Calculated properties

## TiSnO₄ (Cmmm, no. 65)
DFT (r2SCAN) results
remark: has imaginary modes
electronic permittivity: 5.24
refractive index: 2.29
birefringence: 0.292
reflectance below the gap: 0.154
electronic polarisability: 9.44 Å³ per formula unit
highest polar longitudinal frequency: 805 cm-1

## CdCl2-type NiI2 (R-3m)
r2SCAN+U+rVV10 and HSE06 results
electronic permittivity: 5.53
ionic permittivity: 1.67
refractive index: 2.35
birefringence: 0.326
reflectance below the gap: 0.163
electronic polarisability: 12.9 Å³ per formula unit

## Sr₃BiN (P6₃/mmc, no. 194)
hybrid DFT (HSE06) results
electronic permittivity: 8.90
refractive index: 2.98
birefringence: 0.171
reflectance below the gap: 0.248
electronic polarisability: 25.2 Å³ per formula unit

## Cu₃PSe₃S (Cm, no. 8)
DFT (r2SCAN) results
electronic permittivity: 12.6
ionic permittivity: 1.71
refractive index: 3.55
birefringence: 0.164
reflectance below the gap: 0.314
electronic polarisability: 29.7 Å³ per formula unit

## BN (P6₃/mmc, no. 194)
r2SCAN and r2SCAN+rVV10 results
remark: has imaginary modes
electronic permittivity: 3.64
refractive index: 1.91
birefringence: 0.544
reflectance below the gap: 0.098
electronic polarisability: 2.12 Å³ per formula unit
highest polar longitudinal frequency: 1618 cm-1
expt.: electronic permittivity 2.95 (hexagonal layered, along c, FTIR reflectance with transfer-matrix fit), refractive index 1.8 (hexagonal (graphite-like), 300 K, infrared), size of the birefringence 0.9 (hexagonal layered (hBN), single crystal, at 250 nm, optically negative, imaging spectroscopic ellipsometry); BN (cubic, F-43m): zone-centre LO phonon 1305 cm⁻¹ (zero-pressure intercept of linear pressure fit, Raman spectroscopy)

## Mg₂WO₅ (Cmcm, no. 63)
hybrid DFT (HSE06) results
electronic permittivity: 3.64
refractive index: 1.91
birefringence: 0.106
reflectance below the gap: 0.097
electronic polarisability: 10.7 Å³ per formula unit

## MgSn(SO₄)₂ (C2/m, no. 12)
hybrid DFT (HSE06) results
electronic permittivity: 2.90
refractive index: 1.70
birefringence: 0.036
reflectance below the gap: 0.067
electronic polarisability: 14.5 Å³ per formula unit

## BaLaAlS₄ (P2₁/m, no. 11)
r2SCAN and r2SCAN+rVV10 results
remark: has imaginary modes
electronic permittivity: 5.08
refractive index: 2.25
birefringence: 0.076
reflectance below the gap: 0.148
electronic polarisability: 24.7 Å³ per formula unit
highest polar longitudinal frequency: 513 cm-1

## Ag₂HgSiSe₂S₂ (C2, no. 5)
hybrid DFT (HSE06) results
electronic permittivity: 6.81
refractive index: 2.61
birefringence: 0.096
reflectance below the gap: 0.199
electronic polarisability: 30.1 Å³ per formula unit

## Sc₂O₂Te (I4/mmm, no. 139)
hybrid DFT (HSE06) results
electronic permittivity: 7.84
refractive index: 2.80
birefringence: 0.438
reflectance below the gap: 0.224
electronic polarisability: 13.5 Å³ per formula unit

## monoclinic SrNb₂O₆
hybrid DFT (HSE06) results
electronic permittivity: 4.41
refractive index: 2.10
birefringence: 0.157
reflectance below the gap: 0.126
electronic polarisability: 15.2 Å³ per formula unit

## InAsO3 (R3m)
hybrid DFT (HSE06) results
electronic permittivity: 3.38
refractive index: 1.84
birefringence: 0.048
reflectance below the gap: 0.087
electronic polarisability: 8.23 Å³ per formula unit

## Cs₂AgNbS₄ (Fddd, no. 70)
hybrid DFT (HSE06) results
electronic permittivity: 3.82
refractive index: 1.96
birefringence: 0.252
reflectance below the gap: 0.104
electronic polarisability: 29.4 Å³ per formula unit

## triple perovskite Ba₃CoTa₂O₉
r2SCAN+U and HSE06 results
electronic permittivity: 4.33
ionic permittivity: 24.0
refractive index: 2.08
birefringence: 0.015
reflectance below the gap: 0.123
electronic polarisability: 25.9 Å³ per formula unit

## AgGeF6 (P-1)
hybrid DFT (HSE06) results
electronic permittivity: 2.48
refractive index: 1.57
birefringence: 0.173
reflectance below the gap: 0.050
electronic polarisability: 8.16 Å³ per formula unit

## La(SeO₃)F (P1̄, no. 2)
DFT (r2SCAN) results
electronic permittivity: 2.81
ionic permittivity: 5.86
refractive index: 1.68
birefringence: 0.208
reflectance below the gap: 0.064
electronic polarisability: 10.4 Å³ per formula unit

## VO(PO₄) (C2/c, no. 15)
DFT (r2SCAN) results
remark: has imaginary modes
electronic permittivity: 6.96
refractive index: 2.64
birefringence: 0.822
reflectance below the gap: 0.203
electronic polarisability: 12.5 Å³ per formula unit
highest polar longitudinal frequency: 1205 cm-1

## Ba2Te2S5 (P-1)
hybrid DFT (HSE06) results
electronic permittivity: 7.00
refractive index: 2.65
birefringence: 1.235
reflectance below the gap: 0.204
electronic polarisability: 43.2 Å³ per formula unit

## CsGdCdSe₃ (Cmcm, no. 63)
r2SCAN+rVV10 and HSE06 results
electronic permittivity: 5.01
ionic permittivity: 5.94
refractive index: 2.24
birefringence: 0.306
reflectance below the gap: 0.146
electronic polarisability: 25.7 Å³ per formula unit

## NiPS₃ (C2/m, no. 12)
r2SCAN+rVV10 and PBEsol+U results
electronic permittivity: 7.97
ionic permittivity: 1.60
refractive index: 2.82
birefringence: 0.876
reflectance below the gap: 0.227
electronic polarisability: 15.4 Å³ per formula unit

## SrAgInF6 (P42nm)
DFT (r2SCAN) results
remark: has imaginary modes
electronic permittivity: 2.25
ionic permittivity: 5.43
refractive index: 1.50
birefringence: 0.029
reflectance below the gap: 0.040
electronic polarisability: 10.8 Å³ per formula unit

## double perovskite CaFeTi₂O₆
r2SCAN+U and HSE06 results
remark: has imaginary modes
electronic permittivity: 5.57
refractive index: 2.36
birefringence: 0.026
reflectance below the gap: 0.164
electronic polarisability: 15.3 Å³ per formula unit
highest polar longitudinal frequency: 780 cm-1

## Gd₂W₂O₉ (P2₁/c, no. 14)
hybrid DFT (HSE06) results
electronic permittivity: 4.41
refractive index: 2.10
birefringence: 0.108
reflectance below the gap: 0.126
electronic polarisability: 20.5 Å³ per formula unit

## Eu₂SiO₃Cl₂ (I4/m, no. 87)
hybrid DFT (HSE06) results
electronic permittivity: 3.15
refractive index: 1.78
birefringence: 0.041
reflectance below the gap: 0.078
electronic polarisability: 14.7 Å³ per formula unit

## Sr3MoN4 (C2/c)
DFT (r2SCAN) results
electronic permittivity: 4.83
ionic permittivity: 7.97
refractive index: 2.20
birefringence: 0.056
reflectance below the gap: 0.140
electronic polarisability: 20.1 Å³ per formula unit

## Cu₂SiTe₃ (Cc, no. 9)
r2SCAN and r2SCAN+rVV10 results
electronic permittivity: 14.4
ionic permittivity: 1.22
refractive index: 3.80
birefringence: 0.378
reflectance below the gap: 0.340
electronic polarisability: 30.0 Å³ per formula unit

## RhPS (P213)
DFT (r2SCAN) results
electronic permittivity: 15.6
ionic permittivity: 2.67
refractive index: 3.96
birefringence: 0.000
reflectance below the gap: 0.356
electronic polarisability: 9.00 Å³ per formula unit

## ZnTaO3F (P-1)
hybrid DFT (HSE06) results
electronic permittivity: 3.42
refractive index: 1.85
birefringence: 0.133
reflectance below the gap: 0.089
electronic polarisability: 8.15 Å³ per formula unit

## Cs2LiVS4 (Fddd)
r2SCAN and r2SCAN+rVV10 results
electronic permittivity: 3.65
ionic permittivity: 2.65
refractive index: 1.91
birefringence: 0.104
reflectance below the gap: 0.098
electronic polarisability: 26.9 Å³ per formula unit

## Ba₃Te₄O₁₁ (P1̄, no. 2)
DFT (r2SCAN) results
electronic permittivity: 3.65
ionic permittivity: 13.1
refractive index: 1.91
birefringence: 0.164
reflectance below the gap: 0.098
electronic polarisability: 37.7 Å³ per formula unit

## alpha-SmB₃O₆
hybrid DFT (HSE06) results
electronic permittivity: 3.05
refractive index: 1.75
birefringence: 0.090
reflectance below the gap: 0.074
electronic polarisability: 9.58 Å³ per formula unit

## BaTi₅O₁₁ (P2₁/c, no. 14)
hybrid DFT (HSE06) results
electronic permittivity: 4.91
refractive index: 2.22
birefringence: 0.064
reflectance below the gap: 0.143
electronic polarisability: 27.2 Å³ per formula unit